Calculated properties

crystal & symmetry & system & experiment & functional & remark & result \\
\hline
BaCaZr₂O₆ & Amm2 & - & - & MACE-MPA-0 (machine-learned potential) & - & volume per atom 15.1 Å³/atom \\
Ba₃TaTi₂O₉ & P4/mmm & under 9 GPa & - & DFT-PBE & - & volume per atom 12.8 Å³/atom \\
HfSiO₄ & F-43m & - & HfSiO4 (I41/amd): volume 10.73 Å³/atom (diffraction) & PET-OMat-S (machine-learned potential) & - & volume per atom 23.3 Å³/atom \\
Pt₃PdGe₂Si₂ & Pm & biaxial ε_∥ = +1.5%, (010) plane & - & PET-MAD-S 1.6 (machine-learned potential) & - & strain energy E_s 3.351 meV/atom; average in-plane normal stress (+ tensile, − compressive) 2.323 GPa \\
Ca₃Zn₄Sb₄ & Immm & - & - & DFT-PBEsol & - & formation enthalpy -0.47 eV atom⁻¹ \\
Mg₂In₃As₃ & P4mm & - & - & DFT (LDA) & doubtful & N(E) within ~0.2 eV of E_F 0.363 states/eV per atom \\
HfTi2Se6 & - & sheet, +1.2% uniaxial strain in its plane, at right angles to a shortest lattice vector & - & DFT-PBE & - & vacuum work function 5.22 eV \\
Ge₇Si₅ & Cm & - & - & DFT-PBEsol & doubtful & CBM effective mass 0.26 mₑ \\
Pt2GeSi & Pmc21 & +1.6% uniaxial strain along [100] & - & DFT-PBEsol & - & N(E) within ~0.2 eV of E_F 0.232 states/eV per atom; strain energy E_s 1.667 meV/atom; uniaxial tensile stress (negative in compression) 2.118 GPa \\
TiCrB₃ & Cmcm & at the lattice parameters of TiMoB₃ & - & DFT-PBEsol & - & average nearest-neighbor distance 1.978 Å; ⟨d⟩ from the Cr site to its 12 NNs 2.365 Å \\
CoNi₃Ge₂Si₂ & Pm & - & - & PET-OMat-S (machine-learned potential) & - & G_VRH 63.50 GPa; isotropic Young's modulus in the Voigt–Reuss–Hill (VRH) scheme 167.7 GPa \\
Ba2InSbSe5 & Cmc21 & +3% biaxial strain in the (001) plane & - & CHGNet 0.3.0 (machine-learned potential) & - & strain energy E_s 3.020 meV/atom; average in-plane normal stress (+ tensile, − compressive) 0.513 GPa \\
MgZnO₂ & P4/mmm & biaxial ε_∥ = -0.75%, (001) plane & - & rigid-ion Morse (force field) & - & volume per atom 9.2 Å³/atom \\
Cd₂BeS₂Se & P3m1 & - & - & PET-OMAD-S (machine-learned potential) & - & formation enthalpy -0.62 eV atom⁻¹ \\
BaPb₂S₃ & P-3m1 & - & - & WC & - & CBM effective mass 0.23 mₑ \\
B6P & R-3m & at 3 GPa & B6P (R-3m) at ambient pressure: band gap 3.3 eV (300 K, indirect) & DFT-PBE & - & computed E_g 2.48 eV \\
CuNi₂O₄ & Fd-3m & (001) in-plane biaxial strain of +1.6%, no out-of-plane cell relaxation & - & DFT-PBEsol & - & magnetic moment 0.07 μ_B/atom \\
rutile-type WO₂ & - & biaxial ε_∥ = +1.6%, (001) plane & - & DFT-PBEsol & - & N(E) within ~0.2 eV of E_F 0.277 states/eV per atom; strain energy E_s 11.55 meV/atom; average in-plane normal stress (+ tensile, − compressive) 10.69 GPa \\
InGaN2 & P3m1 & - & In0.5Ga0.5N (alloy, wurtzite, P63mc): band gap 1.75 eV (film, 295 K, optical absorption) & HSE06@PBE & - & computed direct band gap 1.360 eV \\
Ba₂InNbO₆ & P4/mmm & - & - & WC & - & m_h* (harmonic average over directions) 0.644 mₑ \\
MoRh & R-3m & biaxial ε_∥ = -1%, (0001) plane & - & DFT-PBE & - & lowest ω_opt(Γ) (< 0 if imaginary) 113.6 cm^-1 \\
WSSe & - & ultrathin sheet, biaxial in-plane strain ε = -1.5% & - & MACE-MPA-0 (machine-learned potential) & without LO-TO splitting & highest-frequency Γ mode without LO–TO splitting 405 cm^-1 \\
cubic perovskite BaRuO₃ & - & - & saturation moment per atom 0.16 μB (3C cubic perovskite) & HSEsol & - & magnetic moment 0.43 μ_B/atom \\
VCl2 & C2/m & +4.5% shear strain between [010] and [001] & - & PBE+D2 & - & maximum site-projected spin moment 2.317 μB \\